Computed values

1. K2PtF6 (P-3m1): optB88-vdW calculated min. direct gap 2.371 eV
2. TiMoN (P3m1): DFT (PBEsol) bulk elastic modulus 246 GPa
3. In2SbAs (P3m1): PET-OMat-S (machine-learned potential) average volume per atom 33.1 Å3/atom
4. ScGaAlN3 (No. 107), -3% biaxial strain in the (001) plane: CHGNet 0.3.0+D3(BJ) (machine-learned potential) E_strain 15.76 meV/atom, half-trace of the in-plane stress tensor (compression negative) -10.44 GPa
5. HfNi2Si2 (No. 139), at 6 GPa: PET-OMat-S (machine-learned potential) average volume per atom 13.1 Å3/atom
6. WCu (No. 129): DFT (PBE) average volume per atom 14.4 Å3/atom
7. Sr2ZrSnO6 (No. 87), -1% biaxial strain in the (110) plane: HSE06 hybrid DFT calculated band gap 6.09 eV
8. YSc2InN4 (No. 47): DFT (PBEsol) average volume per atom 12.4 Å3/atom
9. Ba2FeSnO6 (P4/mmm): PET-OMat-S (machine-learned potential) average volume per atom 14.0 Å3/atom
10. Si3GeSn2 (No. 44), -0.8% uniaxial strain along [001]: r2SCAN meta-GGA mean density of states in a window of roughly ±0.2 eV centred on EF 0.037 states/eV per atom
11. GaAlAsSb (No. 25): PET-OMat-S (machine-learned potential) bulk elastic modulus 53 GPa
12. KH2PO3S (No. 8), +3% biaxial strain in the (100) plane: GW (G₀W₀@PBE) calculated min. direct gap 7.309 eV
13. ordered In0.75Al0.25N (No. 160), -3% biaxial strain in the (10-10) plane: SevenNet-0 (machine-learned potential) average volume per atom 14.2 Å3/atom
14. TaN (P63/mmc): DFT (PBEsol) mean density of states in a window of roughly ±0.2 eV centred on EF 0.250 states/eV per atom
15. AgAl3 (No. 65): r2SCAN meta-GGA mean density of states in a window of roughly ±0.2 eV centred on EF 0.336 states/eV per atom
16. W2MoSi6 (No. 12): DFT (PBE) average volume per atom 13.7 Å3/atom
17. CsAgO (No. 63): DFT (PBEsol) formation enthalpy -0.79 eV per atom
18. ordered Hf0.75Zr0.25Se2 (No. 115): SevenNet-0 (machine-learned potential) average volume per atom 23.6 Å3/atom
19. magnesium metasilicate (MgSiO3) (No. 44): rigid-ion Morse (force field) average volume per atom 9.1 Å3/atom; vs measured: MgSiO3 (Pbca): volume = 10.39 Å³/atom (diffraction)
20. LaBi2AlO6 (No. 146): r2SCAN meta-GGA calculated band gap 3.20 eV
21. rhombohedral BiAlO3 (No. 161), at 2.5 GPa: DFT (PBEsol) (remark: doubtful) c lattice constant 13.15 Å; vs measured: BiAlO3 (R3c) at ambient pressure: a = 5.375, c = 13.391 Å (powder)
22. Nb2VN3 (No. 187), at 8 GPa: DFT-LDA unit-cell parameter a 2.836 Å, c lattice constant 8.242 Å, calculated density 8.064 g/cm³, average nearest-neighbor distance 2.120 Å, minimum first-shell distance around V 2.068 Å, largest V–ligand distance in the first coordination shell 2.068 Å
23. zirconium diselenide (ZrSe2) (No. 164), at 3 GPa: PBE+D3(BJ) bulk elastic modulus 56 GPa
24. PdPtNi2 (No. 99): MACE-MPA-0 (machine-learned potential) bulk elastic modulus 206 GPa
25. CaPbTi2O6 (No. 25), -0.75% uniaxial strain along [010]: DFT (PBEsol) largest O–ligand distance in the first coordination shell 1.993 Å, mean lateral strain ε_lat 0.524 %
26. ordered Ge0.25Si0.75O2 (No. 5): DFT (PBEsol) average volume per atom 14.5 Å3/atom
27. ReAsBr (P-6m2): rVV10 calculated density 9.256 g/cm³, average nearest-neighbor distance 2.649 Å, unit-cell parameter a 3.181 Å, c lattice constant 13.96 Å, mean distance between the arsenic site and the 3 closest atoms 2.580 Å
28. WCrO6 (Amm2): rev-vdW-DF2 formation enthalpy -1.95 eV per atom
29. Ni6BSi2 (No. 189), +1.6% uniaxial strain along [0001]: r2SCAN meta-GGA mean density of states in a window of roughly ±0.2 eV centred on EF 0.409 states/eV per atom
30. bismuth sulfobromide (BiSBr), freestanding sheet, +1.5% biaxial strain in its plane: DFT (PBEsol) (remark: without LO-TO splitting) highest Γ-point phonon frequency 233 cm⁻¹
31. Ni3Ag3Sn2 (P4mm): DFT (PBEsol) average volume per atom 15.2 Å3/atom
32. CoNi3Si8 (No. 12), -1% uniaxial strain along [010]: DFT (PBE) average volume per atom 13.3 Å3/atom